r2SCAN predicts that the (331) surface plane of YB12 (yttrium dodecaboride) in Fm-3m has a surface energy γ of 2.80 J m⁻². r²SCAN+rVV10 gives NbI3 (niobium(III) iodide) in Pmmn a ρ_calc of 5.46 g cm⁻³, a formation energy with respect to competing phases of 22 meV atom⁻¹ and a cohesive energy per atom of 3.39 eV atom⁻¹. r²SCAN+rVV10 predicts that Cs4Pd in P4/mcc has a highest magnetic moment on any atom of 0.02 μB, a μ0M of 0.02 T and a magnitude of the spin polarisation of the Fermi-level density of states of 21 %. r2SCAN predicts that In6Ga in P2_1/c has a net magnetization of 0.00 Bohr magnetons per atom. Ziman's formula (on r²SCAN's electron-phonon coupling, with PBEsol's spin-orbit correction) gives ZrPdPt2 in P4/mmm (spin-orbit: if heavy) a phonon-limited TCR at 300 K (r2SCAN, including any SOC correction) of 0.356 % per K. r²SCAN+U predicts that CoAlB2O6 in C2/c has a net magnetization of 0.00 Bohr magnetons per atom. r2SCAN gives Ti3Mo3Ga2 in R32 a formation energy from the elements of -0.31 eV atom⁻¹. r2SCAN gives Hf4ZrAl3C7 in P3m1 a modulus of rigidity of 170 GPa and a Young's modulus of 405 GPa. r²SCAN with the gap of HSE06, with independent particles gives YSbS3 in Pnma a maximum principal index of refraction at λ = 1310 nm of 3.15. r2SCAN predicts that BiOF (bismuthyl fluoride) in Pbcm has a mean atomic volume of 14.8 Å^3/atom. As measured, BiOF (P4/nmm) has a volume of 14.57 Å³/atom (diffraction). r²SCAN+rVV10 gives SnTa2O6 in C2/c a formation energy from the elements of -2.80 eV atom⁻¹. strained cells' stresses (r²SCAN+rVV10) predicts that MgCdSb2 in P2_12_12_1 (temperature: 300, bands: hse06, carriers: electrons, doping: 19) has a longitudinal elastic modulus (AMSET input) of 74 GPa. r2SCAN predicts that Fe7Co2(01-11) surface in P-3m1 has a work function of 3.89 eV. HSE06 predicts that Pt2VO6 in P2/m (temperature: 300) has a relative weight of the four-phonon channel in the scattering of phonons that carry heat, from HSE06-based Boltzmann transport at 300 K of 3.7 % and a Λ50 at 300 K (phonon BTE, HSE06) of 99.4 nm. r2SCAN predicts that Ba4MgGe2N6 in Fddd has a formation energy from the elements of -0.75 eV atom⁻¹. r2SCAN gives ZnSiSb2 in I-42d a formation energy from the elements of -0.03 eV atom⁻¹. Boltzmann equation in the hybrid HSE06, with N's mass set to 10 gives ZnGa2GeN4 in I-42m (temperature: 300, mass of: N, mass: 10.0) an off-diagonal share of the phonon thermal conductivity at 300 K in an HSE06 BTE calculation with the mass of one atomic species changed of 0.16 %, a relative contribution of four-phonon processes to the scattering of heat-carrying modes at 300 K, from the HSE06 Boltzmann transport equation with the atomic mass of one element modified of 3.3 %, a MFP above which phonons carry half of the heat at 300 K (HSE06 Boltzmann transport, mass of one element altered) of 345.0 nm, an a-axis phonon thermal conductivity κph at T = 300 K from HSE06 Boltzmann transport with one element's mass artificially changed of 101.22 W/(m K), a b-axis lattice thermal conductivity κ_lat at 300 K with mass substitution on one element (HSE06, phonon BTE) of 101.22 W/(m K) and a κ_lat,c (300 K, BTE, HSE06, mass substitution on one element) of 106.74 W/(m K). r2SCAN gives Ge3SiO8 in Cmmm a formation energy from the elements of -2.07 eV atom⁻¹. r2SCAN predicts that Ag4SO4 in I-42m has a ρ_calc of 6.31 g cm⁻³, a formation energy with respect to competing phases of 79 meV atom⁻¹ and a cohesive energy per atom of 3.59 eV atom⁻¹. r2SCAN predicts that Ca2PbTi2Ta2O12 in P1 has a formation energy from the elements of -3.09 eV atom⁻¹. Boltzmann equation in PET-MAD, on a structure that the potential relaxed and DFT didn't gives CdGa2O4 in Fd-3m (temperature: 300) an average lattice thermal conductivity at 300 K from the Boltzmann transport equation with a machine-learned potential of 10.24 W/(m K), a largest eigenvalue of the κl tensor at 300 K (MLIP + BTE) of 10.24 W/(m K), a phonon thermal conductivity κph in the direction where it is lowest, from the Boltzmann equation with an ML potential at 300 K of 10.24 W/(m K), a lattice thermal conductivity anisotropy ratio κ_max/κ_min at 300 K (BTE, machine-learned potential) of 1.00, an average lattice thermal conductivity without isotope scattering at 300 K from the Boltzmann transport equation with a machine-learned interatomic potential of 10.36 W/(m K) and an average fractional linewidth Γ/ω at T = 300 K from the phonon BTE with an ML potential of 2.11 %. r²SCAN+rVV10 predicts that Rb2Tl2HgMn5Te8 in Pccm has a net magnetization of 0.00 Bohr magnetons per atom. r2SCAN gives La2PdThO6 in P4/mmm a net magnetization of 0.00 Bohr magnetons per atom. r2SCAN gives grossular garnet Ca3Al2Si3O12 a modulus of rigidity of 109 GPa and a Young's modulus of 269 GPa. Experimentally, Ca3Al2Si3O12 (Ia-3d) has a shear modulus of 106.9 GPa (grossular garnet, 300 K).